Computed values

formula, space group, lab value, method, result
TlBF4, "I41/amd, no. 141", TlBF4 (Pnma): volume = 16.96 Å³/atom (diffraction), r2SCAN, average volume per atom 17.0 Å³ per atom
layered perovskite NaLaTiO4, -, -, r2SCAN, average volume per atom 13.2 Å³ per atom
rock-salt TlBr, -, "TlBr (CsCl type, Pm-3m): cohesive energy = 2.389 eV per atom; TlBr (cubic, Pm-3m): density = 7.5 g/cm³", r²SCAN+rVV10, ρ 6.56 g cm⁻³; E_compound − E_competing phases 33 meV per atom; crystal binding energy relative to isolated atoms 2.84 eV per atom
ZrGeSb, P4/nmm, -, r2SCAN, root-mean-square band velocity at EF 7.05 10⁵ m/s; largest plasma frequency divided by the smallest 2.20